compound & space group & case & functional & remark & result & measured \\
\hline
Zr$_{2}$Hf$_{2}$C$_{3}$N & R-3m, rhombohedral & - & DFT (PBE) & - & DOS near E$_{F}$ (about ±0.2 eV) 0.145 states/eV per atom & - \\
Ni$_{3}$Fe$_{2}$Mn & P4/mmm, tetragonal & +1% biaxial strain in the (001) plane & DFT (PBEsol) & - & ε$_{zz}$ (z normal to the (001) plane) -0.857 % & - \\
Ag$_{3}$Ni$_{2}$Sr & P6/mmm, hexagonal & -0.5% biaxial strain in the (0001) plane & DFT (r2SCAN) & - & calculated band-gap energy 0.00 eV & - \\
Li4TeO5 & P-1 & -1.5% biaxial strain in the (010) plane & DFT (PBE) & - & directional harmonic mean hole mass ⟨1/m$_{h}$*⟩⁻¹ 2.210 m0 & - \\
wurtzite CdSe & P63mc & - & DFT-LDA & - & bulk elastic modulus 58 GPa & bulk modulus = 53 GPa (wurtzite) \\
CuGaPCl & I212121 & +1% biaxial strain in the (100) plane & PET-OMAD-S+D3(BJ) (machine-learned potential) & - & E$_{strain}$ 0.827 meV per atom; average in-plane stress (tensile positive) 0.645 GPa & - \\
NiTiSi$_{4}$ & Amm2, orthorhombic & at 4 GPa & DFT-LDA & - & DOS near E$_{F}$ (about ±0.2 eV) 0.560 states/eV per atom & - \\
MnP-type PtGe & Pnma & +1.6% biaxial strain in the (001) plane, other dimensions held & DFT (r2SCAN) & - & mean NN distance 2.493 Å; shortest Ge–neighbor distance in the first coordination shell 2.493 Å; largest Ge–ligand distance in the first coordination shell 2.736 Å & - \\
Ge5Si & P3m1 & - & hybrid DFT (HSE06) & - & calculated direct band gap 1.093 eV & - \\
ordered AlAs$_{0.5}$Sb$_{0.5}$ & R3m, rhombohedral & -0.8% biaxial strain in the (0001) plane & DFT (PBE) & - & directional harmonic mean hole mass ⟨1/m$_{h}$*⟩⁻¹ 0.185 m0; E$_{strain}$ 1.386 meV per atom; average in-plane stress (tensile positive) -1.017 GPa & - \\
dolomite CaMgC2O6 & R-3 & - & DFT (PBEsol) & - & softest optical mode frequency at q = 0 (negative if unstable) 150.4 cm⁻¹; mean electronic dielectric constant ε$_{∞}$ 2.808; polarization-averaged long-wavelength refractive index 1.676; optical birefringence (extraordinary minus ordinary) -0.190 & refractive index = 1.622 (dolomite, single crystal, at 589 nm, mean of principal indices), size of the birefringence = 0.179 (dolomite, at 589 nm) \\
Nb6CP5 & P2/m & - & PET-OMat-S (machine-learned potential) & - & isotropic shear modulus μ (Hill approximation) 68.28 GPa; polycrystalline Young's modulus (Hill) 180.5 GPa & - \\
PbSiGe$_{2}$ & P3m1, trigonal & - & PET-OMat-S (machine-learned potential) & - & volume 27.3 Å³ per atom & - \\
Cd3Se2Te & P3m1 & - & DFT (PBEsol) & doubtful: the gap is so narrow that the bands may be crossed or inverted & calculated band-gap energy 0.07 eV & - \\
HfTiV2O8 & Imm2 & +1.6% biaxial strain in the (001) plane, other dimensions held & DFT-LDA & doubtful & shortest V–neighbor distance in the first coordination shell 1.843 Å & - \\
ZnCsCl$_{3}$ & R-3m, rhombohedral & - & SevenNet-0 (machine-learned potential) & - & bulk elastic modulus 21 GPa & - \\
Ag$_{2}$Pd & Immm, orthorhombic & at 6 GPa & EAM (force field) & - & volume 15.4 Å³ per atom & - \\
SnFe$_{3}$ & Fm-3m, cubic & - & PW91 & - & DOS near E$_{F}$ (about ±0.2 eV) 0.893 states/eV per atom; mean carrier speed at the Fermi energy 3.270 10⁵ m/s; spin polarisation of the electronic states near the Fermi level -41.98 %; maximum atom-resolved spin moment 2.571 Bohr magnetons & SnFe3 (P63/mmc): ordered moment = 2.2 μB (for Fe, saturation magnetisation) \\
Al$_{3}$Ni$_{2}$Co$_{2}$ & R-3m, rhombohedral & +2.4% biaxial strain in the (0001) plane & DFT (PBEsol) & doubtful & lattice parameter c 40.81 Å; ρ$_{calc}$ 6.062 g/cm3; mean NN distance 2.421 Å; shortest Co–neighbor distance in the first coordination shell 2.401 Å; ε$_{zz}$ (z normal to the (0001) plane) -2.210 % & - \\
ordered GaTe$_{0.25}$Se$_{0.5}$S$_{0.25}$ & P3m1, trigonal & - & r2SCAN+rVV10 & - & calculated direct band gap 1.069 eV & - \\
HgCs$_{2}$Cl$_{4}$ & P2$_{1}$, monoclinic & +0.8% biaxial strain in the (010) plane & PBEsol+D3(BJ) & doubtful: it relaxed to a cell whose proportions differ from the given one's by over 8% & directional harmonic mean hole mass ⟨1/m$_{h}$*⟩⁻¹ 0.959 m0; E$_{strain}$ 0.454 meV per atom; average in-plane stress (tensile positive) 0.271 GPa & - \\
alpha-GeTe & - & at 6 GPa & PBEsol0 & - & calculated direct band gap 0.979 eV & - \\
NbTaO$_{5}$ & P2$_{1}$/m, monoclinic & -3.6% uniaxial strain along [010], other dimensions held & DFT (PBEsol) & - & σ$_{uniaxial}$ (tensile > 0) -13.22 GPa & - \\
NiSnSe & P213 & on the lattice of PtSnSe & RPBE & - & DOS near E$_{F}$ (about ±0.4 eV) 0.483 states/eV per atom & - \\